At the DFT-r2SCAN level, CuPt-ordered InGaAs2 in R3m (+1% biaxial strain in the (0001) plane) shows an energy relative to the unstrained cell of 2.098 meV/atom and a mean in-plane stress, positive in tension of 1.291 GPa. At the DFT-PBEsol level, SnGe₂ in C2/m (+3% biaxial strain parallel to (001)) shows a computed band gap of 0.0 eV. At the HSE06@PBE level, B1 cesium iodide ((001) biaxial strain, ε_∥ = +3%, ε_⊥ = 0) shows a computed band gap of 4.8 eV. In the lab, unstrained CsI (Pm-3m) shows a band gap of 6.4 eV. At the LAK level, silicon dioxide in P2₁3 shows a computed smallest direct gap of 5.840 eV. Experimentally, SiO2 (P42/mnm) has an optical gap of 8.75 eV (single crystal, 290 K, optical absorption threshold). According to DFT-PBEsol, MnFePd₆ in Fm3̄m (+1.5% biaxial strain parallel to (001)) has a density of states within about 0.2 eV of the Fermi level of 0.760 states/eV per atom, a largest spin moment on one atom of 3.858 μB, an energy relative to the unstrained cell of 3.625 meV/atom and a mean in-plane stress, positive in tension of 2.683 GPa. At the DFT-PBE level, tin(IV) nitride in I4̄3d (remark: doubtful: the gap is so narrow that the bands may be inverted) shows a mean electron effective mass of 0.13 m_e. According to DFT-r2SCAN, KScRu2O6 in Amm2 (remark: doubtful: it includes the strain energy of another functional's geometry) has a formation energy of -1.8 eV/atom. At the GW (G0W0@PBE) level, RbAuSe in Cmcm (+3% biaxial strain parallel to (001)) shows a computed band gap of 2.9 eV. According to HSE03, InAlN₂ in P3m1 has a computed smallest direct gap of 1.514 eV. In experiments on Al0.5In0.5N (alloy, wurtzite, P63mc), the optical gap is 2.56 eV (film, sputtered on sapphire, degenerate n-type 10^20-10^21 cm-3, Burstein-Moss shifted). According to DFT-r2SCAN, BaMg₂PAs in P4mm has a mean electron effective mass of 0.38 m_e. According to SevenNet-0 (machine-learned potential), Ta₂W₂CN₃ in Imm2 (+1.2% uniaxial strain parallel to [100]) has a volume of 11 Å³/atom. According to DFT-PBEsol, selenium in P3₁21 (remark: without LO-TO splitting) has a highest zone-center phonon frequency of 201 cm-1. Experimentally, it has a highest zone-centre phonon of 233 cm⁻¹ (trigonal, vibrational spectroscopy). At the r2SCAN+D3(BJ) level, Al4N3F3 in C2 (remark: doubtful: it includes the strain energy of another functional's geometry) shows a formation energy of -2.2 eV/atom. At the PET-OMAD-S (machine-learned potential) level, Pb₂TiNbSe₆ in P3̄m1 shows a lowest optical phonon at the zone centre (negative if imaginary) of -88.50 cm⁻¹. At the MACE-MPA-0 (machine-learned potential) level, Ba₂FeWO₆ double perovskite in Fm3̄m shows a longitudinal speed of sound in a polycrystal of 4.448 km/s, a transverse speed of sound in a polycrystal of 1.643 km/s and an elastic Debye temperature of 228.1 K. According to MACE-MPA-0 (machine-learned potential), SnGe₄Te₅ in Cm has a volume of 30 Å³/atom.